DFT results

r2SCAN+U gives triclinic Co$_2$MnTi$_3$(PO$_4$)$_6$ in P1 an electrons per atom (filled shells, P 3p) of 1.0, a band centre from the valence band top (filled shells, P 3p) of -7.13 eV, an electrons per atom (filled shells, O 2p) of 5.0 and a band centre from the valence band top (filled shells, O 2p) of -4.92 eV.

r2SCAN+rVV10 gives monoclinic C$_8$H$_8$FNO in Cc a volume of 9.4 Å³ per atom. Experiment gives C8H8FNO (Cc) a volume of 9.88 Å³/atom (120 K, diffraction).